First-principles data

| compound | symmetry | case | theory | remark | result | measured |
|---|---|---|---|---|---|---|
| PbSiC2 | P63mc, #186 | - | PBE | - | mean atomic volume 14 Å³ per atom | - |
| PbWS2Se2 | P2/m | - | r2SCAN+rVV10 | doubtful: it includes the strain energy of another functional's geometry | ΔEf -0.4 eV/atom | - |
| Mg6SeTe5 | Cmmm | - | MACE-MPA-0 (machine-learned potential) | without LO-TO splitting | highest-frequency Γ mode without LO–TO splitting 179 cm^-1 | - |
| ordered Ti0.5Hf0.5Si | Pmmm, #47 | - | PBE | without LO-TO splitting | highest-frequency Γ mode without LO–TO splitting 353 cm^-1 | - |
| MnNiAs | P-62m | at 6 GPa | PBEsol | - | average DOS within approximately ±0.2 eV of the Fermi level 0.752 states/eV per atom; DOS spin polarization near EF -50.44 %; maximum atom-resolved spin moment 2.504 μB | - |
| xenotime-type lanthanum phosphate | - | - | PBEsol | - | mean atomic volume 14 Å³ per atom | LaPO4 (P21/c): volume = 12.66 Å³/atom (diffraction) |
| SrPbTiSnO6 | Pmmm, #47 | - | MACE-MPA-0 (machine-learned potential) | without LO-TO splitting | highest-frequency Γ mode without LO–TO splitting 737 cm^-1 | - |
| Co3Ni3Cd2C2 | P4mm | - | PBE | - | mean atomic volume 11 Å³ per atom | - |
| Co2AgCu | P-6m2, #187 | on the lattice of Co2AgAl | PBE | - | (ρλ)_avg over directions 7.683 10⁻¹⁶ Ω m²; basal-plane resistivity scaling figure of merit (ρ0λ) 6.367 10⁻¹⁶ Ω m²; c-axis resistivity–mean free path product 13.09 10⁻¹⁶ Ω m² | - |
| ZrTi2N3 | Immm, #71 | -1% biaxial strain in the (001) plane | r2SCAN+rVV10 | - | average DOS within approximately ±0.2 eV of the Fermi level 0.405 states/eV per atom | - |
| ordered Cd0.5Zn0.5O | R3m, #160 | +1% biaxial strain in the (11-20) plane | PBE | - | frequency of the lowest Γ-point optical mode (negative values denote imaginary frequencies) 61.69 cm^-1 | - |
| rock-salt cadmium sulfide | Fm-3m, #225 | - | r2SCAN | - | Hill-averaged shear modulus GH 38.43 GPa; aggregate Young's modulus Y (VRH) 99.70 GPa; isotropic Poisson ratio (VRH) 0.297; polycrystalline longitudinal elastic wave velocity vl 4.756 km s⁻¹; vt (polycrystal) 2.556 km s⁻¹; Debye temperature from elastic constants 311.0 K | CdS (P63mc): shear modulus = 15 GPa, Poisson's ratio = 0.38, Debye temperature = 219 K; CdS (hexagonal, P63mc): Young's modulus = 42 GPa (293 K, polycrystal average from single-crystal data); CdS (hexagonal, point group 6mm, P63mc): longitudinal speed of sound = 4500 m/s (single crystal, extensional mode), transverse speed of sound = 1800 m/s (single crystal, shear mode) |
| Mg5ZnO6 | Amm2, #38 | - | MACE-MPA-0 (machine-learned potential) | - | ΔEf -2.6 eV/atom | - |
| TlGeI3 | R3m, #160 | - | r2SCAN | - | electron effective mass m* 0.33 m_0 | - |
| Sn2GeSiO8 | P3m1, #156 | - | HSE06@PBE | - | calculated Eg^dir 3.697 eV | - |
| rock-salt calcium oxide | - | at 3 GPa | HSE06@PBE | - | calculated Eg^dir 6.019 eV | CaO (NaCl type, Fm-3m) at ambient pressure: smallest direct gap = 6.88 eV (single crystal, 2 K, direct gap at X point) |
| SnSi2Ge3 | Cc | - | PBEsol | - | crystal density 4.651 g/cm3; average distance from each atom to its closest neighbor 2.430 angstrom; a 6.999 angstrom; b-axis lattice constant 12.14 angstrom; lattice parameter c 6.991 angstrom; cell angle beta (conventional cell) 109.3 degrees | - |
| ordered In0.25Ga0.75Se | P3m1, #156 | -0.5% biaxial strain in the (0001) plane | HSE06@PBE | - | calculated E_gap 1.4 eV | - |
| ordered MoS1.5Se0.5 | P3m1, #156 | +3% uniaxial strain along [1-100] | HSEsol | doubtful: it includes the strain energy of another functional's geometry | strain-induced change in total energy 16.09 meV per atom | - |
| CdSnO3 | R32 | - | HSE06+D3(BJ) | - | calculated Eg^dir 2.166 eV | CdSnO3 (Pnma): optical gap = 3.0 eV (at an unstated temperature) |
| LaZn3Si2 | P6/mmm | - | PET-MAD-S 1.6 (machine-learned potential) | - | Hill-averaged shear modulus GH 27.84 GPa; aggregate Young's modulus Y (VRH) 75.38 GPa; stiffness matrix element C11 125.7 GPa; stiffness matrix element C12 64.94 GPa; stiffness matrix element C13 61.64 GPa; stiffness matrix element C33 147.8 GPa | - |
| Mn3Ir | P63/mmc, #194 | -0.8% biaxial strain in the (11-20) plane | PBEsol | - | average DOS within approximately ±0.2 eV of the Fermi level 1.048 states/eV per atom; strain-induced change in total energy 2.837 meV per atom; half-trace of the in-plane stress tensor (compression negative) -5.135 GPa | - |
| CdSn2SSe2 | P3m1, #156 | on the lattice of PbSn2SSe2 | PBEsol | - | average distance from each atom to its closest neighbor 2.824 angstrom; mean distance between the cadmium site and the 6 closest atoms 2.877 angstrom | - |
| Cd3SSeTe | P3m1, #156 | +3% biaxial strain in the (0001) plane | r2SCAN | - | frequency of the lowest Γ-point optical mode (negative values denote imaginary frequencies) 29.05 cm^-1 | - |